BaCaAg2Te2F2 (space group P4mm, no. 99) was studied in r2SCAN-L, where its theoretical smallest direct gap equals 1.710 eV. SnSi2 (space group C2/m, no. 12) was studied in TPSSh, where its theoretical smallest direct gap equals 1.152 eV. CdSnP2 (space group I-42d) (on the lattice of CdGeP2) was studied in PBEsol, where its theoretical smallest direct gap equals 0.861 eV. Experiment gives unstrained CdSnP2 (chalcopyrite, I-42d) a band gap of 1.15 eV. Within DD-r2SCANH, solid hydrogen peroxide (HO) (biaxially strained by +1.6% in the (110) plane) is found to have a theoretical smallest direct gap of 10.58 eV. Within HSE06, Ga3P2Sb (space group Cm, no. 8) (constrained to the Ga3As2Sb lattice) is found to have a theoretical smallest direct gap of 0.305 eV. Experiment gives Ga3P2Sb (alloy, F-43m) a band gap of 1.65 eV (film). stannite Cu2HgGeS4 (biaxially strained by +0.5% in the (110) plane) was studied in HSE06, where its theoretical smallest direct gap equals 1.182 eV, its strain energy equals 0.411 meV per atom and its average in-plane normal stress (+ tensile, − compressive) equals 0.658 GPa. Measurements on unstrained Cu2HgGeS4 (high-temperature orthorhombic, Pmn21) find a band gap of 1.6 eV. MgZn3S2Te2 (space group C2) was studied in HSE06, where its theoretical smallest direct gap equals 2.613 eV. ZnGa4P4S (space group R3m, no. 160) (biaxially strained by +1.5% in the (11-20) plane) was studied in HSE12, where its theoretical smallest direct gap equals 2.606 eV.